We ran MACE-MPA-0 (machine-learned potential) on lutetium nickel silicide (LuNi$_{3}$Si$_{2}$) [P6/mmm, no. 191] and found that its bulk modulus B is 161 GPa.
When AlB$_{2}$N$_{2}$P [P3m1, no. 156] is calculated with TPSS, the volume per atom is 9.5 Å³ per atom.
We ran BEEF-vdW on NbV$_{4}$Pd$_{5}$ intermetallic [P4/mmm, no. 123] and found that its DOS within ~0.2 eV of E$_{F}$ is 1.081 states/eV per atom.
We ran r2SCAN on a 2D sheet of BiSb$_{3}$SeTe$_{5}$ (uniaxially strained in-plane by +2%, normal to a shortest lattice vector) (remark: doubtful) and found that its electron affinity is 4.37 eV.
We ran mBJ on Cd$_{4}$GeSiO$_{8}$ [P2/m, no. 10] (with the lattice vectors of Cd$_{4}$SnSiO$_{8}$) and found that its electron effective mass is 0.28 mₑ.
When ZnGeO3 [Amm2] is calculated with SevenNet-0 (machine-learned potential), the enthalpy of formation is -1.58 eV atom⁻¹.
When VPO5 [P42/mbc] is calculated with GW (G₀W₀@r2SCAN), the calculated band gap E$_{g}$ is 3.98 eV.
We ran r2SCAN on Sc$_{2}$SbTe [R$\bar{3}$m, no. 166] and found that its C$_{13}$ is 47.62 GPa, its C$_{33}$ is 102.7 GPa, its C$_{44}$ is 53.45 GPa, its Poisson's ratio (Hill) is 0.251, its longitudinal sound velocity v$_{l}$ (polycrystalline) is 4.673 km s⁻¹ and its polycrystalline transverse sound velocity is 2.696 km s⁻¹.
Measurements on unstrained Sr2In2O5 (Ima2) find a volume of 15.46 Å³/atom (diffraction). We ran PBEsol on brownmillerite Sr$_{2}$In$_{2}$O$_{5}$ [Ima2, no. 46] ((100)-plane biaxial strain: +0.8%) and found that its volume per atom is 15.6 Å³ per atom.
We ran PET-OMat-S (machine-learned potential) on Mg$_{2}$Pt$_{2}$Ga$_{3}$ intermetallic [C2/m, no. 12] (remark: without LO-TO splitting) and found that its highest optical phonon frequency at Γ is 263 cm-1.
Experiment gives unstrained InGaS3 (P61) a band gap of 2.73 eV (imaging spectroscopic ellipsometry). When indium gallium sulfide (InGaS$_{3}$) [Cmc2$_{1}$, no. 36] (uniaxially strained by +1% along [001]) is calculated with TASK, the calculated minimum direct energy gap is 3.074 eV.
When AlMnPd$_{6}$ intermetallic [P4/mmm, no. 123] is calculated with MACE-MPA-0 (machine-learned potential), the enthalpy of formation is -0.44 eV atom⁻¹.
We ran r2SCAN-L on IrPd [I41/amd] and found that its DOS within ~0.2 eV of E$_{F}$ is 1.199 states/eV per atom and its mean carrier speed at the Fermi energy is 3.711 10⁵ m/s.
When MoAu$_{7}$ intermetallic [P$\bar{6}$m2, no. 187] is calculated with PBEsol+SOC, the DOS within ~0.2 eV of E$_{F}$ is 0.674 states/eV per atom.
When Rb$_{3}$O$_{4}$F [I4/mmm, no. 139] is calculated with SevenNet-0 (machine-learned potential), the volume per atom is 21.8 Å³ per atom.
When Al5PtCo2 [I4/mmm] is calculated with optPBE-vdW, the enthalpy of formation is -0.54 eV atom⁻¹.
In experiments on ZnTe (F-43m), the volume is 28.08 Å³/atom (diffraction). We ran r2SCAN on B1 zinc telluride and found that its volume per atom is 23.5 Å³ per atom.
We ran PBEsol on Gd$_{2}$Rh$_{3}$Al intermetallic [R$\bar{3}$m, no. 166] (under 2.5 GPa pressure) and found that its volume per atom is 17.2 Å³ per atom.
When strontium aluminum arsenide (SrAl$_{2}$As$_{2}$) [R$\bar{3}$m, no. 166] is calculated with LDA, the enthalpy of formation is -0.75 eV atom⁻¹.
We ran r2SCAN on Ga$_{3}$PAsSb [P3m1, no. 156] and found that its unit-cell edge length a is 4.070 angstrom, its unit-cell parameter c is 39.93 angstrom, its crystallographic density D$_{x}$ is 5.066 g/cm^3 and its average nearest-neighbor distance is 2.440 angstrom.
When calcium magnesium arsenide (CaMg$_{5}$As$_{4}$) [P$\bar{3}$m1, no. 164] ((0001) biaxial strain, ε$_{∥}$ = +2%, ε$_{⊥}$ = 0) is calculated with HSE06, the average nearest-neighbor distance is 2.738 angstrom, the minimum distance from Ca to its nearest neighbors is 3.113 angstrom and the maximum distance from Ca to its first-shell neighbors is 3.113 angstrom.
We ran RPA@PBEsol on V3Cr5 [Im-3m] (remark: doubtful: it includes the strain energy of another functional's geometry) and found that its enthalpy of formation is -0.05 eV atom⁻¹.
Experimentally, TiAg (P4/mmm) has a volume of 17.17 Å³/atom (diffraction). We ran SG4 on TiAg intermetallic [P4/mmm, no. 123] and found that its volume per atom is 16.3 Å³ per atom.
When lead scandium bismuth oxide (Pb$_{2}$ScBiO$_{6}$) [Fm$\bar{3}$m, no. 225] is calculated with WC, the calculated band gap E$_{g}$ is 2.13 eV.